According to PBE+D3(BJ), SrCa2F6 in P-3m1 has a calculated direct band gap of 7.369 eV.

At the PBE level, rhombohedral lanthanum indium oxide LaInO3 in R-3c shows a calculated direct band gap of 2.707 eV.

Measurements on Si (Fd-3m) find a smallest direct gap of 3.37 eV (298 K). According to LDA, hexagonal diamond Si in P63/mmc has a calculated direct band gap of 0.973 eV.

According to PBEsol, trigonal HfSiC2 in P3m1 has a calculated direct band gap of 0.883 eV.

At the PBE0 level, orthorhombic TiSi2O6 in C222 shows a calculated direct band gap of 6.987 eV.

At the r2SCAN+rVV10 level, monoclinic ordered Ga0.75Al0.25P in Cm shows a calculated direct band gap of 1.891 eV.

At the PBE level, trigonal CaGaGeH in P3m1 (+1% isotropic strain within the (0001) plane) shows a calculated direct band gap of 0.552 eV.

At the r2SCAN level, monoclinic PbCd5S3Se3 in Cm shows a calculated direct band gap of 1.655 eV.

At the revPBE level, tetragonal lead hafnium titanium oxide Pb2HfTiO6 in P4/mmm shows a calculated direct band gap of 1.686 eV.

At the HSE06@PBE level, triclinic Hg2B2O5 in P-1 shows a calculated direct band gap of 4.355 eV.

At the PBEsol level, a two-dimensional crystal of mercury iodide HgI2 shows a calculated direct band gap of 1.951 eV.

According to HSE06@PBE, trigonal GeSi5 in P3m1 (+2.25% isotropic strain within the (0001) plane) has a calculated direct band gap of 1.545 eV.

At the GW (G0W0@PBE) level, orthorhombic InAlPAs in Pmm2 shows a calculated direct band gap of 1.836 eV.

Measurements on GaAlO3 (alloy, R-3c) find a band gap of 6.45 eV (film, XPS energy-loss onset). According to RPBE, rhombohedral gallium aluminum oxide GaAlO3 in R3c (under 2.5 GPa pressure) has a calculated direct band gap of 4.337 eV.

At the r2SCAN level, hexagonal ordered W0.25Mo0.75Te2 in P-6m2 (-3% axial strain in the [11-20] direction) shows a calculated direct band gap of 1.014 eV.

In experiments on Ta2O5 (Amm2) at ambient pressure, the band gap is 4.0 eV (powder, diffuse reflectance). According to SCAN, Ta2O5 in I4/mmm (at 6 GPa) has a calculated direct band gap of 2.174 eV.